Computed values

| compound | space group | system | measured | functional | result |
|---|---|---|---|---|---|
| tetragonal PtPd4Cu4 | I4/mmm, No. 139 | neutral point defect Va(Cu), 27-atom host supercell | - | r2SCAN meta-GGA | mean outward shift of the defect site's first shell of neighbours -0.013 Å; largest shift of a host atom 0.030 Å |
| tetragonal K3RbCl8F4 | I4/mmm, No. 139 | - | - | r2SCAN meta-GGA | theoretical band gap 2.69 eV |
| Gd2ZnO4 | C2/m | neutral O vacancy (site 3 of 4), 28-atom cell, from the pure elements | - | DFT (PBEsol) | defect formation energy 4.35 eV |
| orthorhombic CdZn3O4 | Pmm2, No. 25 | point defect Al(Zn) (site 2 of 2), 1/12 substitution | CdZn3O4 (alloy, P63mc): band gap = 2.46 eV (film, near-band-edge luminescence) | HLE17 | theoretical widest gap near the Fermi level 1.611 eV; theoretical gap between filled and empty levels 0.000 eV |
| Pt2Ag3 | R-3m | Cd substituting for Ag (next to 6 Ag and 6 Pt), 1 in 21 | - | MACE-MPA-0 (machine-learned potential) | substitution energy -0.51 eV |
| orthorhombic PtNi6AgAl8 | Cmmm, No. 65 | neutral point defect Va(Ni) (site 2 of 3), 32-atom host supercell | - | AM05 | density of states within about 0.4 eV of the Fermi level 0.356 states/eV per atom |
| La2Ni2Ga | C2/c | (010) surface, 8.2 Å film | - | r2SCAN meta-GGA | work function 2.99 eV |
| Zr3Mn3Ge2Si | P-62m | - | - | DFT (PBEsol) | density of states within about 0.2 eV of the Fermi level 0.902 states/eV per atom; spin polarisation near the Fermi level -15.45 %; shear modulus (Hill average) 78.46 GPa; Young's modulus (Hill average) 184.4 GPa; elastic constant C11 181.1 GPa; elastic constant C12 34.19 GPa |